DFT results

When a neutral Cs-site vacancy (VCs) in tetragonal CsOs₂O₆ (I4₁/amd) (36-atom cell, chemical potentials of the pure elements) is calculated with PET-OMAD-S (machine-learned potential), the formation energy is 3.3 eV. Experimentally, Hg2GeSe4 (I-4) has a volume of 25.93 Å³/atom (diffraction). When monoclinic Hg₂GeSe₄ (C2) is calculated with PET-OMat-S (machine-learned potential), the volume is 28 Å³/atom.